When ordered Ga0.5Al0.5As0.75Sb0.25 (space group Cmm2) (under uniaxial strain of +2% in the [010] direction) is calculated with r²SCAN (remark: without LO-TO splitting), the highest zone-center phonon is 358 cm⁻¹.
When TiCu3 (space group Pmmn) is calculated with GGA-PBEsol (remark: without LO-TO splitting), the highest zone-center phonon is 278 cm⁻¹.
We ran GGA-PBEsol on Au3NbTe4 (space group P-43m) (under biaxial strain of -1% in the (110) plane) (remark: without LO-TO splitting) and found that its highest zone-center phonon is 226 cm⁻¹.
When Zr2Co2Ag (space group Immm) (under biaxial strain of -0.75% in the (001) plane) is calculated with GGA-PBEsol (remark: without LO-TO splitting), the highest zone-center phonon is 294 cm⁻¹.
When CaHN (space group Pnma) (on the lattice of SrHN) is calculated with GGA-PBEsol (remark: without LO-TO splitting), the highest zone-center phonon is 3213 cm⁻¹.
When MgY2HfO6 (space group R-3) is calculated with HSE (remark: without LO-TO splitting), the highest zone-center phonon is 695 cm⁻¹.
When Pb4SnS3Se2 (space group I4mm) is calculated with PET-OMAD-S (machine-learned potential) (remark: without LO-TO splitting), the highest zone-center phonon is 190 cm⁻¹.
When Na2TlPSe4 (space group I-42m) (at 6 GPa) is calculated with PET-OMat-S (machine-learned potential) (remark: without LO-TO splitting), the highest zone-center phonon is 423 cm⁻¹.
When L12-ordered Ni3Co (under biaxial strain of +0.8% in the (001) plane) is calculated with r²SCAN (remark: doubtful: the cells may be in different spin or electronic states, so their differences needn't come from the stated change; without LO-TO splitting), the highest zone-center phonon is 306 cm⁻¹.
When CaReF6 (space group R-3) (+2% biaxial strain in the (11-20) plane) is calculated with PET-OMat-S (machine-learned potential) (remark: without LO-TO splitting), the highest zone-center phonon is 632 cm⁻¹.
When MgPb3SeSTe2 (space group Pm) is calculated with MACE-MPA-0 (machine-learned potential) (remark: without LO-TO splitting), the highest zone-center phonon is 263 cm⁻¹.
When MgSi2 (space group R-3m) is calculated with GGA-PBEsol (remark: without LO-TO splitting), the highest zone-center phonon is 440 cm⁻¹.
When ZrPt3Si2 (space group P6/mmm) is calculated with BEEF-vdW (remark: without LO-TO splitting), the highest zone-center phonon is 408 cm⁻¹.
We ran PET-OMAD-S (machine-learned potential) on LaFe2Ge2 (space group I4/mmm) (remark: without LO-TO splitting) and found that its highest zone-center phonon is 301 cm⁻¹.
We ran r²SCAN on ordered RhAsSe0.75S0.25 (space group Cm) (remark: without LO-TO splitting) and found that its highest zone-center phonon is 330 cm⁻¹.
When TaP (space group I4_1md) is calculated with PET-MAD-S 1.6+D3(BJ) (machine-learned potential) (remark: without LO-TO splitting), the highest zone-center phonon is 404 cm⁻¹. In experiments on TaP (I41md), the highest zone-centre phonon is 411 cm⁻¹ (single crystal, Raman at room temperature).
We ran GGA-PBEsol on Mn5W (space group C2/m) (remark: without LO-TO splitting) and found that its highest zone-center phonon is 290 cm⁻¹.
We ran r²SCAN+rVV10 on LiCdAs (space group R-3m) (remark: without LO-TO splitting) and found that its highest zone-center phonon is 335 cm⁻¹.
When In3GaP2Sb2 (space group C2) (+2% biaxial strain in the (100) plane) is calculated with GGA-PBEsol (remark: without LO-TO splitting), the highest zone-center phonon is 323 cm⁻¹.
When Li2TaBiO6 (space group R3) (under biaxial strain of +1.5% in the (0001) plane) is calculated with GGA-PBEsol (remark: without LO-TO splitting), the highest zone-center phonon is 762 cm⁻¹.
We ran r²SCAN on Cs5H3F2 (space group C2/m) (remark: without LO-TO splitting) and found that its highest zone-center phonon is 664 cm⁻¹.
We ran GGA-PBEsol on ordered Rb0.5Li0.5CuBr2 (space group I222) (remark: without LO-TO splitting) and found that its highest zone-center phonon is 308 cm⁻¹.
We ran GGA-PBEsol on ScInPbCl6 (space group P312) (constrained to the ScInPbBr6 lattice) (remark: without LO-TO splitting) and found that its highest zone-center phonon is 250 cm⁻¹.
We ran r²SCAN on CsMgAgS2 (space group Cmme) (under biaxial strain of -3% in the (010) plane) (remark: without LO-TO splitting) and found that its highest zone-center phonon is 406 cm⁻¹.